{"formula": "Bi2Ge3Te6", "sg": "R-3m", "xc": "evGW0 from PBE", "least direct gap by evGW0 [eV]": 0.94, "measured": "band gap = 0.24 eV (0 K, intrinsic conductivity against temperature)"}
{"formula": "CuAlO₂ (copper aluminum oxide)", "sg": "P4₂/mmc, No. 131", "xc": "HSE06", "theoretical least direct gap [eV]": 4.17}
{"formula": "V₃F₈", "sg": "C2/m, No. 12", "xc": "r²SCAN+U", "remark": "the magnetic order is undecided", "largest atomic moment [μB]": 2.05, "magnetisation [T]": 0.58, "lead of parallel spins over the best other order [meV per magnetic atom]": 0.0}
{"formula": "CsLu3O4F2", "sg": "P-3m1", "xc": "HSEsol", "net magnetic moment [μB/atom]": 0.00}
{"formula": "Lu₃Fe₂Si₃", "sg": "Cmcm, No. 63", "xc": "r2SCAN", "largest atomic moment [μB]": 2.04, "magnetisation [T]": 0.00, "size of the spin polarisation at Fermi level [%]": 0.0, "lead of parallel spins over the best other order [meV per magnetic atom]": -93}
{"formula": "NaTlZn₂F₆", "sg": "P4/mmm, No. 123", "xc": "r²SCAN+rVV10", "volume [Å³/atom]": 13.1}
{"formula": "CrVO4", "sg": "I41md", "xc": "r²SCAN+U", "volume [Å³/atom]": 9.8, "measured": "CrVO4 (Cmcm): volume = 11.38 Å³/atom (diffraction)"}
{"formula": "K₃Li₉Bi₄", "sg": "Pm3̄m, No. 221", "xc": "r²SCAN+rVV10", "density [g/cm³]": 4.58, "energy above competing phases [meV/atom]": 55, "cohesive energy [eV/atom]": 2.27}
{"formula": "Zr₃Mo₂Si₃", "sg": "P6₃/mcm, No. 193", "xc": "r2SCAN", "density [g/cm³]": 6.72, "cohesive energy [eV/atom]": 6.04, "states at Fermi level [per eV per atom]": 0.376}
{"formula": "orthorhombic strontium hydride", "xc": "HSE06", "formation energy [eV/atom]": -0.60, "measured": "formation enthalpy = -177 kJ/mol, or -0.611 eV/atom (α, PbCl2 type, 298 K)"}
{"formula": "TaV₂C₂P", "sg": "P6₃/mmc, No. 194", "xc": "r2SCAN", "density [g/cm³]": 8.41, "energy above competing phases [meV/atom]": 29, "cohesive energy [eV/atom]": 6.71, "states at Fermi level [per eV per atom]": 0.53}
{"formula": "Rb₉Mn₂Te₄Cl₅", "sg": "I4/mmm, No. 139", "xc": "r²SCAN+rVV10", "largest atomic moment [μB]": 4.29, "magnetisation [T]": 0.00, "lead of parallel spins over the best other order [meV per magnetic atom]": -127}
{"formula": "CsLuMnSe₃", "sg": "Cmcm, No. 63", "xc": "HSE06", "theoretical band gap [eV]": 3.06}
{"formula": "LiV₂Cl₆", "sg": "P312, No. 149", "xc": "r²SCAN+U+rVV10", "density [g/cm³]": 2.76, "energy above competing phases [meV/atom]": 28}
{"formula": "CaAuPb", "sg": "Pnma, No. 62", "xc": "r2SCAN", "volume [Å³/atom]": 25.3}
{"formula": "IrTa₃S₆", "sg": "P6₃22, No. 182", "xc": "r2SCAN", "net magnetic moment [μB/atom]": 0.00}